DFT results

monoclinic OsRuAl$_{4}$ (space group C2/m, monoclinic) (+3.6% shear, axes [010] and [100]) was studied in DFT (PBE), where its energy relative to the unstrained cell equals 9.839 meV/atom and its shear stress equals 6.252 GPa. Within DFT (PBEsol), tetragonal NaBiZr$_{2}$O$_{6}$ (space group P4/mmm, tetragonal) (using the NaBiTi$_{2}$O$_{6}$ cell parameters) is found to have a calculated smallest direct gap of 2.558 eV. monoclinic Cu$_{2}$InAlO$_{4}$ (space group C2/m, monoclinic) (-0.8% uniaxial strain parallel to [010]) was studied in GLLB-SC, where its calculated smallest direct gap equals 2.672 eV. cubic barium fluoride was studied in DFT (PBE), where its density equals 4.705 g/cm³, its mean distance to the nearest neighbour equals 2.719 Å, its lattice constant a equals 6.279 Å and its mean distance from the Ba site to its 8 nearest neighbours equals 2.719 Å. Measurements on it find a density of 4.89 g/cm³ (printed as specific gravity) and a = 6.2 Å. orthorhombic Ni$_{3}$AgCu$_{2}$Bi$_{2}$ (space group Pmm2, orthorhombic) was studied in DFT (PBE), where its longest distance from Cu to its first shell of neighbours equals 2.902 Å. Within DFT (PBE), hexagonal ZrWN$_{2}$ (space group P$\bar{6}$m2, hexagonal) is found to have a volume of 11.1 Å³ per atom. TiSn3S8 (space group R-3m) (+2.25% biaxial strain in the (0001) plane) was studied in DFT (PBEsol), where its strain normal to the (0001) plane equals -1.113 %. Within HSE06 hybrid DFT, monoclinic BaSc$_{2}$ZrO$_{6}$ (space group P2$_{1}$/c, monoclinic) is found to have a calculated band gap of 4.70 eV. orthorhombic copper gallium oxide (CuGaO$_{2}$) (space group Cmmm, orthorhombic) was studied in SevenNet-l3i5 (machine-learned potential), where its lowest optical phonon at the zone centre (negative if imaginary) equals -78.61 cm⁻¹. Within rigid-ion Morse (force field), rutile SnO2 (space group P42/mnm) (-1.5% biaxial strain in the (001) plane) is found to have a lowest optical phonon at the zone centre (negative if imaginary) of 155.0 cm⁻¹. monoclinic HfGe$_{2}$TiO$_{8}$ (space group C2/m, monoclinic) ((010) biaxial strain, ε$_{∥}$ = +2%, ε$_{⊥}$ = 0) was studied in GLLB-SC, where its electron effective mass equals 0.53 electron masses. InAlN2 (space group P-4m2) was studied in PBE+D3(BJ), where its hole mass (harmonic mean over directions) equals 0.343 m_e, its shear modulus (Hill average) equals 78.64 GPa, its Young's modulus (Hill average) equals 202.6 GPa, its elastic constant C11 equals 295.4 GPa and its elastic constant C12 equals 54.97 GPa.